SrCaTiPtO$_6$ (No. 82) / DFT (LDA) / enthalpy of formation: -2.73 eV/atom
Pd$_2$AuAl$_3$ (No. 123), using the Pd$_2$NiAl$_3$ cell parameters / WC / near-Fermi-level density of states (DOS, window half-width ≈ 0.2 eV): 0.237 states/eV per atom
TiP$_2$O$_6$F$_2$ (No. 164) / TASK / calculated direct band gap: 3.409 eV
CsCu$_4$P$_3$ (No. 166) / hybrid DFT (HSE06) / near-Fermi-level density of states (DOS, window half-width ≈ 0.2 eV): 0.382 states/eV per atom
TiSi$_3$C$_4$ (No. 38), biaxially strained by +2% in the (001) plane / GFN1-xTB (tight binding) / calculated band gap: 0.98 eV
ZrNi$_2$B$_2$ (No. 139) / DFT (r2SCAN) / calculated band gap: 0.00 eV
HfMo$_2$Se$_2$Te$_4$ (No. 187) / DFT (LDA) / calculated band gap: 0.00 eV
LaCuSi$_2$ (No. 166) / hybrid DFT (HSE06) (remark: doubtful: it includes the strain energy of another functional's geometry) / enthalpy of formation: -0.50 eV/atom
Rb$_2$LiSb (No. 216) / DFT (PBEsol) / mean atomic volume: 32.8 Å³ per atom
SrIn2O4 (Pnma), -3% biaxial strain in the (010) plane, other dimensions held / M05 / calculated direct band gap: 4.823 eV [measured: unstrained SrIn2O4 (tunnel structure, Pnma): band gap = 3.6 eV]
cubic perovskite BaOsO$_3$, at 8 GPa / hybrid DFT (HSE06) / calculated band gap: 0.00 eV [measured: BaOsO3 (Pm-3m) at ambient pressure: band gap = 0 eV (a metal, no gap)]
Ba$_2$CN$_2$Br$_2$ (No. 12) / DFT (PBEsol) / calculated band gap: 3.89 eV
Cu$_3$ZnAl$_2$ (No. 123) / DFT (PBEsol) / lowest ω$_{opt}$(Γ) (< 0 if imaginary): 114.5 cm⁻¹
Ga$_2$AlP$_2$As (No. 164) / DFT (LDA) / near-Fermi-level density of states (DOS, window half-width ≈ 0.2 eV): 0.433 states/eV per atom
AgCd$_2$GaSe$_4$ (No. 121) / DFT (PBEsol) (remark: without LO-TO splitting) / highest Γ-point phonon frequency: 234 cm⁻¹
HfMoS$_3$Te (No. 156) / hybrid DFT (HSE06) (remark: doubtful: it includes the strain energy of another functional's geometry) / enthalpy of formation: -1.01 eV/atom